Calculations on monoclinic CdGeSiSrZn (C2, monoclinic) with HSE06 yield a volume of 21.7 Å³/atom. With MACE-MPA-0 (machine-learned potential), we obtain for hexagonal ZnZr$_2$ (P6$_3$/mmc, hexagonal) a volume of 19.7 Å³/atom. With PET-OMat-S+D3(BJ) (machine-learned potential), we obtain for tetragonal Al$_5$In$_2$P$_7$ (I-4m2, tetragonal) a volume of 21.6 Å³/atom. Calculations on L12 MnNi3 (Pm-3m) (-2% uniaxial strain along [110]) with PET-OMat-S (machine-learned potential) yield a volume of 11.1 Å³/atom. Experiment gives unstrained MnNi3 (Pm-3m) a volume of 11.60 Å³/atom (diffraction). Calculations on Hf2SSe3 (Pm) with r2SCAN+D3(BJ) yield a volume of 24.6 Å³/atom. Calculations on zincblende BP (F-43m, cubic) (-2% axial strain in the [110] direction) with PBE0 yield a volume of 11.3 Å³/atom. Experiment gives unstrained BP (F-43m) a volume of 11.77 Å³/atom (diffraction). Calculations on monoclinic Ag$_3$InSc$_2$Se$_6$ (C2/m, monoclinic) with HSE06 yield a volume of 27.2 Å³/atom. With r2SCAN, we obtain for orthorhombic GeSc (Cmcm, orthorhombic) a volume of 19.1 Å³/atom. Calculations on InSnSb (P63mc) (+1.2% uniaxial strain along [0001]) with LDA yield a volume of 28.2 Å³/atom. Calculations on MgMoPt6 (P4/mmm) with PBEsol yield a volume of 15.0 Å³/atom. Calculations on tetragonal AgAlNi$_2$O$_4$ (I-42m, tetragonal) with r2SCAN+rVV10 yield a volume of 11.5 Å³/atom. Calculations on trigonal Cd$_6$SSe$_7$Zn$_2$ (P3m1, trigonal) (+1.5% (0001) biaxial strain) with r2SCAN yield a volume of 27.3 Å³/atom. Calculations on tetragonal Al$_2$Co$_5$La (I4/mmm, tetragonal) with HSE06 (remark: doubtful) yield a volume of 15.7 Å³/atom. With EAM (force field), we obtain for 4H hexagonal Ag (-2.4% axial strain in the [11-20] direction) a volume of 17.0 Å³/atom. Experiment gives unstrained Ag (P63/mmc) a volume of 18.04 Å³/atom (diffraction). Calculations on monoclinic As$_6$Mg$_4$PV (Cm, monoclinic) with PBEsol+U yield a volume of 24.6 Å³/atom. With r2SCAN, we obtain for rhombohedral AuIr$_3$ (R-3m, rhombohedral) (+2% (0001) biaxial strain) a volume of 15.3 Å³/atom. Calculations on tetragonal In$_2$MgTe$_4$ (P-42m, tetragonal) with BLYP yield a volume of 39.8 Å³/atom. Calculations on tetragonal C$_4$Si$_3$Ti (P-4m2, tetragonal) (at p = 4 GPa) with PET-OMat-S (machine-learned potential) yield a volume of 11.0 Å³/atom. With r2SCAN+D3(BJ), we obtain for rhombohedral S$_3$Se$_3$Sn$_2$V (R3, rhombohedral) (+1.2% (0001) biaxial strain) a volume of 23.4 Å³/atom. Calculations on BaIn2Ga2 (I4/mmm) with OFR2 yield a volume of 25.1 Å³/atom. Calculations on tetragonal BaO$_4$S (I4$_1$/amd, tetragonal) with r2SCAN yield a volume of 16.1 Å³/atom. As measured, BaO4S (Pnma) has a volume of 14.46 Å³/atom (diffraction). Calculations on orthorhombic AlGa$_2$LaPt (Imm2, orthorhombic) with SevenNet-l3i5 (machine-learned potential) yield a volume of 20.4 Å³/atom. With r2SCAN, we obtain for trigonal AgCl$_3$Mg (P-31m, trigonal) a volume of 23.2 Å³/atom. Calculations on tetragonal ordered In$_{0.6}$Al$_{0.4}$P (I-4m2, tetragonal) with r2SCAN+D4 yield a volume of 23.3 Å³/atom. With HSE06, we obtain for SrCu2Al (C2/m) a volume of 21.6 Å³/atom. Calculations on tetragonal AlGa$_2$PSb$_2$ (I-4m2, tetragonal) with PBEsol yield a volume of 20.6 Å³/atom. Calculations on tetragonal Pd$_2$TaZn$_4$Zr$_5$ (I4/mmm, tetragonal) with PET-MAD-S 1.6 (machine-learned potential) yield a volume of 17.9 Å³/atom. With PBEsol, we obtain for Lu2Se3 (P-3m1) a volume of 26.8 Å³/atom. With PBEsol, we obtain for ZB InP a volume of 25.4 Å³/atom. Experiment gives it a volume of 25.03 Å³/atom (diffraction). With PBEsol, we obtain for rhombohedral GeMgO$_6$Sc$_2$ (R-3, rhombohedral) a volume of 10.6 Å³/atom. Calculations on trigonal NbSSe$_3$W (P3m1, trigonal) with HSE06+D3(BJ) yield a volume of 19.1 Å³/atom. Calculations on Mo2Si (P-62m) with optB86b-vdW yield a volume of 14.6 Å³/atom.